Simulation summary

As measured, Ni (Fm-3m) has a volume of 10.94 Å³/atom (293 K, diffraction).
Task: estimate the DFT-LDA result for Ni.
Answer: atomic volume 10.0 Å^3/atom

Task: estimate the MEAM (force field) result for MnFeCoNi (P2/m) (-0.75% biaxial strain in the (001) plane).
Answer: atomic volume 11.4 Å^3/atom

Q: What does SevenNet-l3i5 (machine-learned potential) give for InAl4P5 (R3m)?
A: The atomic volume is 21.8 Å^3/atom.

Task: estimate the PET-OMAD-S+D3(BJ) (machine-learned potential) result for rhombohedral BiSbSe3 (R3m, no. 160) ((0001)-plane biaxial strain: -0.5%).
Answer: atomic volume 25.6 Å^3/atom

In the lab, La (Fm-3m) shows a volume of 37.30 Å³/atom (diffraction).
Q: What does DFT-LDA give for fcc La (Fm-3m)?
A: The atomic volume is 32.1 Å^3/atom.

Task: estimate the PBE+D3(BJ) result for GaSBr (Pmmn) (-3.6% uniaxial strain along [010]).
Answer: atomic volume 22.9 Å^3/atom

Task: estimate the PBE+U result for monoclinic Cd2Li3O6V (C2/m, no. 12).
Answer: atomic volume 11.1 Å^3/atom

Q: What does GFN1-xTB (tight binding) give for tetragonal Co3NiSi8 (I4/mmm, no. 139) (-0.75% uniaxial strain parallel to [110])?
A: The atomic volume is 13.9 Å^3/atom.

Q: What does DFT (PBE) give for ZrVC2 (C2/m)?
A: The atomic volume is 11.0 Å^3/atom.

Experimentally, Li8O6Pb (R-3) has a volume of 9.24 Å³/atom (diffraction).
Task: estimate the LAK result for rhombohedral Li8O6Pb (R-3, no. 148).
Answer: atomic volume 9.4 Å^3/atom

Task: estimate the TPSS result for Ca3CTe (Pm-3m) (-1.5% uniaxial strain along [001]).
Answer: atomic volume 25.2 Å^3/atom

Experiment gives unstrained CoSi2 (Fm-3m) a volume of 12.87 Å³/atom (diffraction).
Task: estimate the DFT (r2SCAN) result for fluorite-type CoSi2 (Fm-3m) (-1% biaxial strain in the (001) plane).
Answer: atomic volume 12.4 Å^3/atom